At the HSE level, the point defect P<sub>O</sub> in Sn<sub>2</sub>OF<sub>5</sub> in No. 12 (1 in every 4 substituted) shows a calculated largest energy gap near the Fermi level of 2.341 eV, a calculated energy of the lowest unoccupied state relative to the highest occupied state of 2.341 eV, a net spin magnetization integrated over the cell of 1 μ_B and a largest local magnetic moment (spin contribution) of 0.551 μ_B. At the SCAN+rVV10 level, Ge substituting for Ga in Fr2RbGaF6 in Fm-3m (1 in 4) shows a calculated largest energy gap near the Fermi level of 4.421 eV and a calculated energy of the lowest unoccupied state relative to the highest occupied state of 0.674 eV. At the GW (G0W0@HSE06) level, ilmenite-type ZnGeO3 in R-3 shows a calculated largest energy gap near the Fermi level of 5.246 eV and a calculated energy of the lowest unoccupied state relative to the highest occupied state of 5.246 eV. At the HSE12 level, a neutral Se-on-S antisite in HgZn2SSe2 in I-4m2 (30-atom cell) shows a calculated largest energy gap near the Fermi level of 1.720 eV and a calculated energy of the lowest unoccupied state relative to the highest occupied state of 1.720 eV. At the HSE level, a neutral N vacancy (next to 6 Sc) in YSc4InN6 in P-3m1 (36-atom cell) shows a calculated largest energy gap near the Fermi level of 0.714 eV and a calculated energy of the lowest unoccupied state relative to the highest occupied state of 0.000 eV. According to LDA+U, Ni substituting for Ge in post-perovskite MgGeO3 in Cmcm (1 in 6) (remark: doubtful) has a calculated largest energy gap near the Fermi level of 1.543 eV. In the lab, undoped MgGeO3 (Pbca) shows an optical gap of 5.68 eV (polycrystal, 295 K, diffuse reflectance). According to r2SCAN+rVV10, a neutral In vacancy (site 2 of 2) in Sc3In2Al3N8 in P3m1 (48-atom cell) has a calculated largest energy gap near the Fermi level of 0.599 eV and a calculated energy of the lowest unoccupied state relative to the highest occupied state of 0.296 eV. At the HSE level, Sb substituting for Se in W3Se2Te4 in P-6m2 (1 in 8) shows a calculated largest energy gap near the Fermi level of 0.737 eV and a calculated energy of the lowest unoccupied state relative to the highest occupied state of 0.000 eV.